Calculated properties

When trigonal TaTi3Se8 [P-3m1] (+3.6% equibiaxial strain in (0001), other strain components zero) is calculated with PBE+D3(BJ), the density of states within about 0.4 eV of the Fermi energy is 0.401 states/eV per atom, the energy relative to the unstrained structure is 23.72 meV/atom and the avg. in-plane stress (+ = tension) is 4.935 GPa.
We ran DFT (r2SCAN) on orthorhombic ordered K0.5Rb0.5AuO2 [Amm2] (biaxially strained by -1% in the (001) plane) and found that its calculated lowest direct bandgap is 2.253 eV.
When cubic AuIn3 [Pm-3n] is calculated with DFT (r2SCAN), the D_calc is 9.490 g cm⁻³, the mean NN distance is 2.957 angstrom, the unit-cell edge length a is 5.744 angstrom and the average distance from the In site to its 14 nearest neighbors is 3.337 angstrom.
Measurements on unstrained SnO2 (rutile, P42/mnm) find a highest zone-centre phonon of 779.5 cm⁻¹ (powder, 80 K, Raman spectroscopy). We ran rigid-ion Morse (force field) on rutile tin(IV) oxide [P4_2/mnm] (under uniaxial strain of +2% in the [001] direction) (remark: without LO-TO splitting) and found that its maximum zone-center phonon frequency (no LO-TO splitting) is 854 cm^-1.
When orthorhombic Ta2MoSe8 [Cmmm] is calculated with PET-OMAD-S (machine-learned potential), the Voigt–Reuss–Hill shear modulus is 26.57 GPa and the Hill-averaged Young's modulus is 71.20 GPa.
We ran GFN1-xTB (tight binding) on Mo3WS8 [Imm2] (+0.5% uniaxial strain along [100]) (remark: doubtful: it relaxed to a cell whose proportions differ from the given one's by over 8%) and found that its hole conductivity effective mass (directional harmonic mean) is 0.931 m₀, its energy relative to the unstrained structure is 0.208 meV/atom and its σ_uniaxial (tensile > 0) is 0.750 GPa.
In the lab, MgTi2O5 (Cmcm) shows a band gap of 3.6 eV (298 K). We ran revPBE on orthorhombic magnesium dititanate (MgTi2O5) [Cmc2_1] and found that its calculated lowest direct bandgap is 2.866 eV.
We ran DFT-PBE on Zn6WTeN8 [Pm] and found that its V/N is 13 Å³/atom.